Within DFT (r2SCAN), AgCdSb3 (I4mm, no. 107) (remark: doubtful) is found to have a D(E) averaged from about 0.2 eV below to about 0.2 eV above E_F of 0.393 states/eV per atom.
BiFeO3 (R3m, no. 160) (under 4 GPa) was studied in DFT (r2SCAN), where its D(E) averaged from about 0.2 eV below to about 0.2 eV above E_F equals 0.383 states/eV per atom, its spin polarization P close to the Fermi level equals -47.62 % and its maximum local spin moment equals 3.610 μ_B. As measured, BiFeO3 (R3c) has an ordered moment of 3.9 μB (for Fe, give or take 0.2, including the spin that spreads onto neighbouring oxygen, at 5 K, by inelastic neutron scattering, on a single crystal).
CsCl-type FeSi was studied in AM05 (remark: doubtful), where its D(E) averaged from about 0.2 eV below to about 0.2 eV above E_F equals 0.225 states/eV per atom.
Within rSCAN, Ge2SbGaTe5 (P3m1, no. 156) is found to have a D(E) averaged from about 0.2 eV below to about 0.2 eV above E_F of 0.245 states/eV per atom.